Simulation summary

Boltzmann equation in r2SCAN predicts that monoclinic HfO2 in P21/c has a fractional contribution of intermode tunnelling to κph at room temperature from the phonon Boltzmann equation in r2SCAN of 3.00 %, a ratio of maximum to minimum directional lattice thermal conductivity at room temperature from the Boltzmann transport equation with the r2SCAN functional of 1.34, a lowest principal lattice thermal conductivity at room temperature from the phonon Boltzmann equation with r2SCAN force constants of 10.30 W/m-K, an average frequency-normalised phonon broadening at room temperature at the r2SCAN level of 1.4 % and a r²SCAN-calculated mean κph at room temperature of 12.34 W/m-K. When it is measured, the thermal conductivity is 1.14 W/(m K) (monoclinic). r2SCAN+U+rVV10 predicts that MoBr2Cl3 in P-1 has a calculated minimum vertical gap between the valence and conduction bands of 0.54 eV and a bandgap calculated with spin–orbit coupling (SOC) of 0.46 eV. DFT-r2SCAN gives the (100) surface of Nb2MoB2 in P4/mbm a surface formation energy of 3.6 J/m^2. r2SCAN+U predicts that CaLiP in Pnma has a calculated E_gap of 1.7 eV. DFT-r2SCAN gives NiGe2 in Cmce an elastic shear modulus of 52 GPa and an E of 136 GPa. r2SCAN+D4 predicts that Bi4Te3S3 in R3m has an enthalpy of formation of -0.4 eV per atom. r2SCAN, for the best-conducting or the mean polarisation predicts that Y5Sb3 in P63/mcm (remark: above a zero of ε1 at 0.90 eV that is too damped to count) has an energy ħω_pl of the lowest plasma resonance (highest-conductivity or mean polarisation) of 14.80 eV. DFT-HSE06 predicts that SnGeS4 in P2/m has a calculated minimum vertical gap between the valence and conduction bands of 1.79 eV. the Bethe-Salpeter equation for an X-ray absorption spectrum (on r2SCAN's bands) gives Ba3In2O5Cl2 in I4/mmm (remark: at one of O's 2 sites) a X-ray absorption cross section at the first maximum of the oxygen K edge from the Bethe–Salpeter equation of 1.72 Mb. G0W0 from r2SCAN (with r2SCAN's spin-orbit coupling added) predicts that LiAlSe2 in I-42d has a calculated smallest direct gap from G0W0 with spin-orbit coupling of 4.81 eV and a calculated minimum direct gap minus fundamental gap from G0W0 with spin-orbit coupling of 0.00 eV. r2SCAN+rVV10, with independent particles gives ullmannite-type PdSbTe a film k at 248 nm of 2.05 and a n (film, λ = 248 nm) of 1.40. DFT-r2SCAN gives cubic ScB12 a volume of 8 Å3/atom. Measurements on it find a volume of 7.80 Å³/atom (diffraction). r2SCANh predicts that Al5Er3O12 garnet has a high-frequency dielectric constant of 3.29, a lowest zone-centre optical mode frequency of 93 cm⁻¹ and a maximum phonon frequency ω_max at Γ (with NAC) of 890 cm⁻¹. DFT-r2SCAN predicts that half-Heusler FeNbSb (3 3 1) (spin-paired calculation) (remark: may be polar) has a surface formation energy of 2.2 J/m^2. DFT-r2SCAN predicts that γ′-AlNi3 in Pm-3m has a bulk modulus B of 203 GPa. In the lab, it shows a bulk modulus of 174.3 GPa (γ'). Meep, on r2SCAN+rVV10 with the gap of HSE06 gives BeLiRbTe2 in Cmme a 365 nm extinction ratio as a wire-grid polarizer of 0.6 dB and a WGP transmission T (λ = 365 nm) of 96 %.